DFT results

DFT (r2SCAN) run on Pa2SnO6 [P-1] finished: net magnetic moment μ = 0.00 μB/atom
DFT (r2SCAN) run on TaGa2Al [I-4m2] finished: average volume per atom = 15.5 Å³/atom
fully quasi-harmonic phonons in HSE06+D3 (with r²SCAN's k-mesh correction) run on orthorhombic silver gallium disulfide finished: directionally averaged coefficient of linear thermal expansion at 300 K from HSE06 within the full quasiharmonic approximation = 6.5 ppm/K; vs measured: AgGaS2 (chalcopyrite, I-42d): linear thermal expansion coefficient = 3.33 10⁻⁶/K (301 K, average over axes, X-ray powder diffraction)
DFT (r2SCAN) run on MnCo2Ni2Al5 [R-3m] finished: ΔHf = -0.50 eV per atom
r²SCAN+rVV10 run on Cs3Ga2AlTe6 [I-4m2] finished: net magnetic moment μ = 0.00 μB/atom
DFT (r2SCAN) run on Mg3Nb2O8 [Cmce] finished: crystallographic density Dx = 4.12 g/cm^3, cohesive energy per atom = 6.09 eV per atom
hybrid DFT (HSE06) run on scheelite-type hafnium germanate finished: average volume per atom = 10.3 Å³/atom; vs measured: volume = 10.34 Å³/atom (diffraction)
DFT (r2SCAN) run on InPO4 (indium orthophosphate) [Pnma] finished: K0 = 104 GPa; vs measured: InPO4 (Cmcm): bulk modulus = 97 GPa (powder, synchrotron XRD in a diamond anvil cell)
hybrid DFT (HSE06) run on SrLaMgTaO6 [P2_1] finished: ΔHf = -3.22 eV per atom
a fit to the RPA's screening (on r²SCAN's bands) run on Ca7Pb2Ge7F48 [R3] finished: range-separation parameter = 1.38 Å⁻¹
DFT (r2SCAN) run on defect chalcopyrite mercury gallium sulfide(100) finished: γ_surf = 0.46 J/m^2
DFT (r2SCAN) run on BaBiO3 (barium bismuth oxide) [P2_1/c] finished: average surface energy γ_avg of the Wulff particle = 0.49 J/m^2, proportion of the equilibrium particle surface occupied by the dominant facet type = 25 %, ECS flatness = 1.11, elongation of the equilibrium morphology = 1.1, sphericity of the Wulff shape = 0.90, formation energy E_f of 5 nm NPs = -1.853 eV per atom
DFT (r2SCAN) run on CsZr3Se6 [C2/m] finished: K0 = 24 GPa
DFT (r2SCAN) run on Ca8W7TeO32(111) [P-4] finished: γ_surf = 0.71 J/m^2
hybrid DFT (HSE06) run on Bi12AuTa3O28 [P1] finished: ΔHf = -1.45 eV per atom
DFT (r2SCAN) run on NaO2 (sodium hyperoxide) [Cmcm] finished: elongation of the equilibrium morphology = 1.19, ECS flatness = 1.2, proportion of the equilibrium particle surface occupied by the dominant facet type = 34 %, average surface energy γ_avg of the Wulff particle = 0.38 J/m^2, formation energy E_f of 5 nm NPs = -0.837 eV per atom, sphericity of the Wulff shape = 0.90
DFT (r2SCAN) run on Sr2PI(10-14) [R-3m] finished: γ_surf = 0.40 J/m^2
DFT (r2SCAN) run on Dy2O3 [R-3c] finished: r2SCAN-calculated ε_inf = 3.92; vs measured: Dy2O3 (phase not stated): electronic permittivity = 3.42 (optical-region permittivity, evaporated thin film, amorphous or polycrystalline)
r²SCAN+U run on WAs2O7 [P2_1], neutral vacant O site finished: vacancy-induced Δμ_tot = 0.00 μ_B
DFT (r2SCAN) run on Sr4Zn2TaSbO10F2 [Cm] finished: net magnetic moment μ = 0.00 μB/atom
HSEsol run on LaSbS3 [R3c] finished: calculated band gap = 3.15 eV
r²SCAN+rVV10 run on Tl3AsSe3 [R3m], (11-23) surface (remark: perhaps lowered by a distortion) finished: γ_surf = 0.24 J/m^2
DFT (r2SCAN) run on rutile NbO2 [P42/mnm], (101) surface finished: work function = 3.91 eV
r²SCAN+D4 run on Hg2GeI6 [P-3m1] finished: average volume per atom = 36.9 Å³/atom
hybrid DFT (HSE06) run on Sn(SO4)2 [P-3] finished: net magnetic moment μ = 0.00 μB/atom
r²SCANh run on Tl2TiO3 [Cmcm] finished: net magnetic moment μ = 0.00 μB/atom
DFT (r2SCAN) run on B5C6N5 [Cc] finished: calculated band gap = 0.90 eV
DFT (r2SCAN) run on Nb7Mo2C8(101) [C2/m] finished: γ_surf = 1.60 J/m^2
hybrid DFT (HSE06) run on Mn4(OH)9F7·H2O [P1] finished: calculated smallest valence-to-conduction band separation at the same k-point = 2.82 eV
BEEF-vdW run on TiZnGa2 [P4/mmm] finished: average volume per atom = 15.5 Å³/atom
r²SCAN+rVV10 run on Ba4Pt2HfTiO12 [R-3m] finished: net magnetic moment μ = 0.00 μB/atom
DFT (r2SCAN) run on Y2Po3 [Fddd] finished: average volume per atom = 37.6 Å³/atom